Computed values

- TiCoCu4 in F-43m, no. 216: MS1 density of electronic states g(E) within roughly 0.2 eV on either side of the Fermi level 0.647 states/eV per atom, degree of spin polarisation around E_F -18.81 %, maximum site-projected spin moment 1.775 μ_B
- In2Ga2BSb5 in R3m: LDA density of electronic states g(E) within roughly 0.2 eV on either side of the Fermi level 0.076 states/eV per atom
- La2RhCuB2N2 in P-4m2, no. 115: TM density of electronic states g(E) within roughly 0.2 eV on either side of the Fermi level 0.415 states/eV per atom
- beta-W-type Nb3In, under biaxial strain of +2% in the (001) plane, other dimensions fixed: LDA density of electronic states g(E) within roughly 0.2 eV on either side of the Fermi level 1.680 states/eV per atom
- NbIr2Co in P4/mmm, no. 123: LDA density of electronic states g(E) within roughly 0.2 eV on either side of the Fermi level 0.537 states/eV per atom, mean Fermi speed 4.774 10⁵ m/s
- fluorite-type PtSn2 in Fm-3m, +1.5% biaxial strain in the (111) plane: GW (G0W0@PBE) density of electronic states g(E) within roughly 0.2 eV on either side of the Fermi level 0.357 states/eV per atom, mean Fermi speed 8.286 10⁵ m/s
- Zr2AuGa3 in R-3m, no. 166, (11-20)-plane biaxial strain: -1.2%: r²SCAN density of electronic states g(E) within roughly 0.2 eV on either side of the Fermi level 0.477 states/eV per atom, strain-induced change in total energy 4.480 meV per atom, mean biaxial stress (tension positive) -3.441 GPa
- PdPtGe in P63mc, +1.2% biaxial strain in the (0001) plane: TM density of electronic states g(E) within roughly 0.2 eV on either side of the Fermi level 0.350 states/eV per atom
- ZrVNbSb in I4/mmm: HSE density of electronic states g(E) within roughly 0.2 eV on either side of the Fermi level 0.496 states/eV per atom
- In3AlNSb3 in P3m1, no. 156, lattice fixed to that of In3AlNAs3: HSE density of electronic states g(E) within roughly 0.2 eV on either side of the Fermi level 0.098 states/eV per atom
- Mn5Fe4Pd in P4/mmm, no. 123: LDA density of electronic states g(E) within roughly 0.2 eV on either side of the Fermi level 1.328 states/eV per atom, degree of spin polarisation around E_F 37.79 %, maximum site-projected spin moment 2.672 μ_B
- HfVAg in P4/nmm, no. 129: GGA-PBEsol density of electronic states g(E) within roughly 0.2 eV on either side of the Fermi level 0.980 states/eV per atom, Voigt–Reuss–Hill shear modulus 36.03 GPa, Young's modulus (Voigt–Reuss–Hill average) 99.82 GPa, C11 200.5 GPa, C12 106.1 GPa, C13 130.9 GPa
- V7Fe in I4/mmm, no. 139: GGA-PBEsol density of electronic states g(E) within roughly 0.2 eV on either side of the Fermi level 1.085 states/eV per atom, Voigt–Reuss–Hill shear modulus 55.44 GPa, Young's modulus (Voigt–Reuss–Hill average) 153.0 GPa, C11 281.5 GPa, C12 205.2 GPa, C13 151.0 GPa
- tantalum(IV) sulfide in R-3m, no. 166, -3% [11-20] uniaxial strain, lateral dimensions fixed: rev-vdW-DF2 density of electronic states g(E) within roughly 0.2 eV on either side of the Fermi level 0.473 states/eV per atom, mean Fermi speed 5.464 10⁵ m/s, strain-induced change in total energy 10.10 meV per atom, uniaxial tensile stress (negative in compression) -5.526 GPa
- Hf2ZrS4Te2 in P-3m1, no. 164: HSE density of electronic states g(E) within roughly 0.2 eV on either side of the Fermi level 0.091 states/eV per atom
- LiMgIr4Sn4 in Pmm2, +0.75% biaxial strain in the (001) plane: r²SCAN density of electronic states g(E) within roughly 0.2 eV on either side of the Fermi level 0.405 states/eV per atom, mean biaxial stress (tension positive) 1.350 GPa
- TaCo4Ga3 in I4/mmm, no. 139: rSCAN density of electronic states g(E) within roughly 0.2 eV on either side of the Fermi level 0.278 states/eV per atom, degree of spin polarisation around E_F 19.71 %, maximum site-projected spin moment 0.805 μ_B
- Sc5Sb4S in I4/m: r²SCAN density of electronic states g(E) within roughly 0.2 eV on either side of the Fermi level 0.267 states/eV per atom, Voigt–Reuss–Hill shear modulus 45.76 GPa, Young's modulus (Voigt–Reuss–Hill average) 113.9 GPa, C11 157.1 GPa, C12 43.01 GPa, C13 25.31 GPa
- Sc4Pd5In in P4/mmm: r²SCAN density of electronic states g(E) within roughly 0.2 eV on either side of the Fermi level 0.587 states/eV per atom, Voigt–Reuss–Hill shear modulus 39.60 GPa, Young's modulus (Voigt–Reuss–Hill average) 107.2 GPa, C11 165.6 GPa, C12 101.2 GPa, C13 99.96 GPa
- Eu2BiSb2 in Immm, +2% uniaxial strain along [010]: r²SCAN density of electronic states g(E) within roughly 0.2 eV on either side of the Fermi level 1.438 states/eV per atom, degree of spin polarisation around E_F 80.39 %, maximum site-projected spin moment 6.463 μ_B
- infinite-layer LaNiO2, 5 GPa: r²SCAN density of electronic states g(E) within roughly 0.2 eV on either side of the Fermi level 0.124 states/eV per atom, degree of spin polarisation around E_F 59.05 %, maximum site-projected spin moment 0.920 μ_B
- V5OsSi2 in P-4m2, no. 115: GGA-PBEsol density of electronic states g(E) within roughly 0.2 eV on either side of the Fermi level 0.489 states/eV per atom, Voigt–Reuss–Hill shear modulus 144.8 GPa, Young's modulus (Voigt–Reuss–Hill average) 361.9 GPa, C11 434.0 GPa, C12 151.0 GPa, C13 123.4 GPa
- Co5Fe in Cmmm, no. 65, lattice fixed to that of Cu5Fe: r²SCAN density of electronic states g(E) within roughly 0.2 eV on either side of the Fermi level 0.613 states/eV per atom, degree of spin polarisation around E_F -56.51 %, maximum site-projected spin moment 3.041 μ_B
- Ba2In in P-62m, no. 189: WC (remark: doubtful) density of electronic states g(E) within roughly 0.2 eV on either side of the Fermi level 1.213 states/eV per atom
- Mg2TiAl in P4/mmm, no. 123: r²SCAN density of electronic states g(E) within roughly 0.2 eV on either side of the Fermi level 0.542 states/eV per atom, mean Fermi speed 3.998 10⁵ m/s, Voigt–Reuss–Hill shear modulus 48.66 GPa, Young's modulus (Voigt–Reuss–Hill average) 119.9 GPa, C11 107.6 GPa, C12 73.69 GPa
- Pb4Se5S in C2/m: HSE density of electronic states g(E) within roughly 0.2 eV on either side of the Fermi level 0.233 states/eV per atom
- Mn3Sn in Fm-3m, no. 225: BLYP (remark: not the ground state) density of electronic states g(E) within roughly 0.2 eV on either side of the Fermi level 1.308 states/eV per atom, mean Fermi speed 1.544 10⁵ m/s, degree of spin polarisation around E_F 17.50 %, maximum site-projected spin moment 2.503 μ_B [expt.: Mn3Sn (P63/mmc): ordered moment 2.54 μB (single crystal, for Mn, single-crystal neutron diffraction at 300 K)]
- CuO2F in C222_1, no. 20: rev-vdW-DF2 density of electronic states g(E) within roughly 0.2 eV on either side of the Fermi level 0.169 states/eV per atom
- LiRu3C in Pm-3m, on the lattice of LiFe3C: LDA density of electronic states g(E) within roughly 0.2 eV on either side of the Fermi level 0.962 states/eV per atom
- Hf4Ru3Co in Pmmm, no. 47, (001)-plane biaxial strain: +0.5%: MS0 density of electronic states g(E) within roughly 0.2 eV on either side of the Fermi level 0.380 states/eV per atom, degree of spin polarisation around E_F 43.33 %, maximum site-projected spin moment 1.488 μ_B
- Nb2PbC in P63/mmc: AM05 density of electronic states g(E) within roughly 0.2 eV on either side of the Fermi level 0.466 states/eV per atom
- Y4Au3Sb in I4/mmm, no. 139: GGA-PBEsol density of electronic states g(E) within roughly 0.2 eV on either side of the Fermi level 0.847 states/eV per atom, Voigt–Reuss–Hill shear modulus 16.38 GPa, Young's modulus (Voigt–Reuss–Hill average) 46.19 GPa, C11 118.4 GPa, C12 64.66 GPa, C13 72.07 GPa